WCoB (Pnma) by r2SCAN → rigidity modulus 215 GPa, Young modulus 536 GPa, Poisson ratio 0.25, ρ_calc 13.9 g/cm³, hydrostatic bulk modulus 357 GPa, universal anisotropy index A^U 0.21; vs experiment: density 13.69 g/cm³
CaNiAuSi2 (I-4m2) by r2SCAN → rigidity modulus 49.1 GPa, Young modulus 129 GPa, Poisson ratio 0.31, ρ_calc 6.89 g/cm³, hydrostatic bulk modulus 111 GPa, universal anisotropy index A^U 0.37
La4Mg3In (R-3m) by r2SCAN → rigidity modulus 21.1 GPa, Young modulus 53.2 GPa, Poisson ratio 0.26, ρ_calc 4.94 g/cm³, hydrostatic bulk modulus 37.0 GPa, universal anisotropy index A^U 2.8
Ti4CoZn (P4/mmm) by r2SCAN → rigidity modulus 68.5 GPa, Young modulus 175 GPa, Poisson ratio 0.28, ρ_calc 5.73 g/cm³, hydrostatic bulk modulus 130 GPa, universal anisotropy index A^U 0.95
Sr5Al (P4/mmm) by r2SCAN → rigidity modulus 12.1 GPa, Young modulus 28.9 GPa, Poisson ratio 0.19, ρ_calc 2.73 g/cm³, hydrostatic bulk modulus 15.7 GPa, universal anisotropy index A^U 0.41
Mg4RhAg2 (R-3m) by r2SCAN → rigidity modulus 28.3 GPa, Young modulus 74.5 GPa, Poisson ratio 0.32, ρ_calc 5.26 g/cm³, hydrostatic bulk modulus 67.4 GPa, universal anisotropy index A^U 0.06
K6U2Mo4O21 (P-1) by r2SCAN → rigidity modulus 11.0 GPa, Young modulus 29.4 GPa, Poisson ratio 0.34, ρ_calc 3.94 g/cm³, hydrostatic bulk modulus 27.8 GPa, universal anisotropy index A^U 4.4
Sc5MgGa3 (P63/mcm) by r2SCAN → rigidity modulus 51.8 GPa, Young modulus 126 GPa, Poisson ratio 0.22, ρ_calc 4.22 g/cm³, hydrostatic bulk modulus 74.8 GPa, universal anisotropy index A^U 0.14
CaNiCuGe2 (I-4m2) by r2SCAN → rigidity modulus 43.3 GPa, Young modulus 113 GPa, Poisson ratio 0.30, ρ_calc 6.09 g/cm³, hydrostatic bulk modulus 94.0 GPa, universal anisotropy index A^U 0.28
SrCa2Zn2 (Cmmm) by r2SCAN → rigidity modulus 13.8 GPa, Young modulus 35.1 GPa, Poisson ratio 0.27, ρ_calc 3.12 g/cm³, hydrostatic bulk modulus 25.0 GPa, universal anisotropy index A^U 0.93
mullite-type Bi2Fe4O9 by r²SCAN+U → rigidity modulus 45.3 GPa, Young modulus 116 GPa, Poisson ratio 0.28, ρ_calc 6.36 g/cm³, hydrostatic bulk modulus 87.0 GPa, universal anisotropy index A^U 0.52; vs experiment: density 6530 kg/m³, or 6.53 g/cm³, bulk modulus 74 GPa (X-ray diffraction in a diamond anvil cell)
Sr6MnN5 (P63/mcm) by r2SCAN → rigidity modulus 32.8 GPa, Young modulus 84.7 GPa, Poisson ratio 0.29, ρ_calc 4.37 g/cm³, hydrostatic bulk modulus 68.0 GPa, universal anisotropy index A^U 0.23